Simulation summary

Formula & Symmetry & System & Theory & Remark & Result & measured \\
\hline
ZrTi$_{2}$VSi$_{4}$ & Pmm2, No. 25 & keeping the TaTi$_{2}$VSi$_{4}$ lattice & DFT-PBEsol & doubtful: the k-mesh, or the interpolation on it, may be too coarse & density of states within about 0.2 eV of the Fermi level 0.611 states/eV per atom & - \\
CSi$_{9}$ & R3m, No. 160 & - & SCAN & doubtful: it includes the strain energy of another functional's geometry & formation energy 0.2 eV/atom & - \\
Na$_{4}$SnO$_{4}$ & P$\bar{1}$, No. 2 & - & DFT-PBEsol & doubtful & hole mass (harmonic mean over directions) 7.686 m_e & - \\
cubic Ag$_{2}$O & Pn$\bar{3}$m, No. 224 & shear strain of +2.4% between the [001] and [110] directions & DFT-PBEsol & without LO-TO splitting & highest zone-center phonon frequency 566 cm-1 & unstrained Ag2O (Pn-3m): highest zone-centre phonon = 540 cm⁻¹ (powder, 300 K, far-infrared absorption) \\
BaLiTeF & P4/nmm, No. 129 & - & PBE+D3(BJ) & - & bulk modulus 42 GPa & - \\
LuCoGa$_{5}$ & P4/mmm, No. 123 & - & DFT-PBE & - & density of states within about 0.2 eV of the Fermi level 0.302 states/eV per atom & - \\
Ga$_{3}$As$_{2}$Sb & P3m1, No. 156 & - & PBE+D3(BJ) & - & formation energy -0.2 eV/atom & - \\
SnReS$_{2}$Te$_{2}$ & Pmn2$_{1}$, No. 31 & - & r2SCAN+D3(BJ) & - & formation energy -0.2 eV/atom & - \\